First-principles data

At the optB88-vdW level, Hf₅N₄ (hafnium nitride) [No. 87] shows a DOS within ~0.2 eV of E_F of 0.428 states/eV per atom. At the BEEF-vdW level, HfZrMo₂O₁₀ (hafnium zirconium molybdenum oxide) [No. 2] shows a theoretical E_g (direct) of 2.247 eV. According to SevenNet-l3i5+D3(BJ) (machine-learned potential), C₁₀H₁₄MgN₄O₈ [No. 2] (ε_biax = -0.75% in the (001) plane) has a total energy per atom referenced to zero strain of 0.092 meV per atom and a half-trace of the in-plane stress tensor (compression negative) of -0.206 GPa. At the PBEsol level, CaCu₄Sb₂ (calcium copper antimonide) [No. 136] shows a theoretical electronic band gap of 0.00 eV. According to r2SCAN, intermetallic La₂CoGa₈ [No. 123] has a mass density of 6.850 g/cm^3, a mean nearest-neighbor separation of 2.807 Å, an a of 4.343 Å, a unit-cell edge length c of 11.49 Å and an average distance from the La site to its 12 nearest neighbors of 3.106 Å. According to MACE-MPA-0 (machine-learned potential), SrTlO₆Br [No. 149] (remark: without LO-TO splitting) has a highest optical phonon frequency at Γ of 577 1/cm. At the PET-MAD-S 1.6 (machine-learned potential) level, B₂PSb [No. 26] shows a cell volume per atom of 14.6 Å^3/atom. At the r2SCAN level, PuIr₃B₂ (plutonium iridium boride) [No. 191] (ε_biax = +1.6% in the (0001) plane) shows a DOS within ~0.2 eV of E_F of 0.364 states/eV per atom, a spin polarization near the Fermi level of 57.61 %, a largest atomic spin magnetic moment of 4.949 μ_B, a total energy per atom referenced to zero strain of 10.42 meV per atom and a half-trace of the in-plane stress tensor (compression negative) of 7.596 GPa. According to LDA, intermetallic Pt₃CuAl₄ [No. 47] has a DOS within ~0.2 eV of E_F of 0.284 states/eV per atom. At the HSE06 level, RbCrVCl₆ (rubidium chromium vanadium chloride) [No. 163] (ε_biax = +1.5% in the (0001) plane) shows a theoretical electronic band gap of 2.06 eV. According to r2SCAN+D3(BJ), Zr₃PtS₆Se₂ [No. 156] has a formation energy of -1.47 eV atom⁻¹. According to MACE-MPA-0 (machine-learned potential), SrRh₄P₃ (strontium rhodium phosphide) [No. 123] (+2.4% [110]/[001] shear strain) has a total energy per atom referenced to zero strain of 0.548 meV per atom and a shear stress of 0.439 GPa. According to HSE06, Ba4CaTe5 [R-3m] (+1.5% biaxial strain in the (0001) plane) has an ε_⊥ (normal to the (0001) plane) of -1.403 %. When unstrained Co0.25Pt0.75 (Pm-3m) is measured, the saturation moment per atom is 0.61 μB. According to mTASK, L12-ordered CoPt₃ (ε_biax = -1% in the (110) plane) has a net magnetization of 0.78 μB per atom. According to MACE-MPA-0 (machine-learned potential), intermetallic Ti₆RuPd [No. 200] (remark: doubtful: the cell is unstable against strain in DFT) has a polycrystalline longitudinal sound velocity of 5.026 km/s, a polycrystalline shear wave velocity of 1.698 km/s and a Debye temperature from elastic constants of 229.9 K. Experiment gives Ga (Cmce) a density of 5.904 g/cm³ (near STP). At the r2SCAN level, gallium [No. 166] shows an a of 6.998 Å, a unit-cell edge length c of 18.37 Å, a mass density of 5.349 g/cm^3, a mean nearest-neighbor separation of 2.518 Å, a minimum first-shell distance around Ga of 2.408 Å and a distance from gallium to the furthest atom in its first coordination sphere of 2.688 Å.